First-principles data

zinc orthovanadate (Cmce), under biaxial strain of +1.6% in the (100) plane | DFT-PBE | atomic volume 11.8 Å³/atom
CaPt2Al9 (P6/mmm), +2% biaxial strain in the (0001) plane | RPBE | atomic volume 19.8 Å³/atom
CoTiSi (P-62m), under biaxial strain of -3.6% in the (11-20) plane | DFT-PBE | atomic volume 12.4 Å³/atom
Al4ZrNa (Pm) | DFT-PBEsol | atomic volume 19.0 Å³/atom
MoTaS4 (P-6m2) | PBE+D3(BJ) | atomic volume 18.1 Å³/atom
aluminum telluride (P61), at 2 GPa | DFT (LDA) | atomic volume 28.5 Å³/atom
SrSnNbTiO6 (F-43m), at 7.5 GPa | CHGNet 0.3.0 (machine-learned potential) | atomic volume 12.5 Å³/atom
CdSn5O6 (Pmm2), under biaxial strain of +1% in the (001) plane | PBE+D3(BJ) | atomic volume 17.4 Å³/atom
inverse Heusler NiMn2Si | PET-OMat-S (machine-learned potential) (remark: not the ground state) | atomic volume 11.3 Å³/atom
W3Nb2Ta (C2/m) | DFT-PBEsol | atomic volume 16.5 Å³/atom
ZrSi4C5 (R3m) | GFN1-xTB (tight binding) | atomic volume 12.4 Å³/atom
ordered Hg0.6Zn0.4Se0.4Te0.6 (R3m), -2.4% uniaxial deformation along [11-20] | DFT-PBE | atomic volume 31.1 Å³/atom
Mo3ZrSe3Te5 (Pm), under biaxial strain of +1.5% in the (001) plane | PBE+D3(BJ) | atomic volume 23.5 Å³/atom
V5HfCN5 (P3m1), under biaxial strain of -2.4% in the (0001) plane | GFN1-xTB (tight binding) (remark: doubtful: it relaxed to a cell whose proportions differ from the given one's by over 8%) | atomic volume 8.6 Å³/atom
ScBN2 (P-6m2) | rev-vdW-DF2 | atomic volume 14.2 Å³/atom
MoTiSi4 (Amm2), under biaxial strain of +2.4% in the (100) plane | DFT-PBEsol | atomic volume 14.2 Å³/atom
Ga2Ni2LuC (I4/mmm) | SevenNet-0 (machine-learned potential) | atomic volume 14.6 Å³/atom
ZrTiO4 (P21212) | DFT (r2SCAN) | atomic volume 11.4 Å³/atom
Bi2RuFeO6 (C2/m) | DFT-PBEsol | atomic volume 12.1 Å³/atom
C15 Co2Nb | DFT-PBE | atomic volume 12.6 Å³/atom; vs measured: volume = 12.95 Å³/atom (diffraction)
ScPb2SbO6 (Fm-3m) | DFT-PBE | atomic volume 13.7 Å³/atom
TaVS5 (Pm) | DFT-PBEsol | atomic volume 20.0 Å³/atom
ordered PbHf0.5Zr0.5O3 (P4mm), under biaxial strain of -0.8% in the (110) plane | DFT-PBEsol | atomic volume 14.1 Å³/atom
C15 Ni2La (Fd-3m), under biaxial strain of -1.5% in the (001) plane | PET-OMAD-S (machine-learned potential) | atomic volume 15.6 Å³/atom; vs measured: unstrained Ni2La (Fd-3m): volume = 16.80 Å³/atom (diffraction)
Sn6V6Ta (P6/mmm) | DFT-PBE | atomic volume 18.1 Å³/atom
ordered Ge1.5Si1.5N4 (C2), under biaxial strain of -3% in the (100) plane | DFT-PBEsol | atomic volume 10.2 Å³/atom
PtPdGe2 (P21/m), +3% uniaxial strain along [010] | PET-OMat-S (machine-learned potential) | atomic volume 16.9 Å³/atom
zirconium disulfide (Pca21), +1.5% uniaxial deformation along [100] | PET-OMAD-S (machine-learned potential) | atomic volume 19.5 Å³/atom
ordered Ta0.5Nb0.5S0.5Se1.5 (P3m1) | PBE+D3(BJ) | atomic volume 20.2 Å³/atom
PtTaSe4 (C2/m) | DFT (LDA) | atomic volume 21.4 Å³/atom
Mg2AsCl (R3m) | DFT-PBE | atomic volume 27.5 Å³/atom
B2 AgMg, at 4 GPa | r²SCAN+rVV10 | atomic volume 16.9 Å³/atom; vs measured: AgMg (Pm-3m) at ambient pressure: volume = 18.00 Å³/atom (diffraction)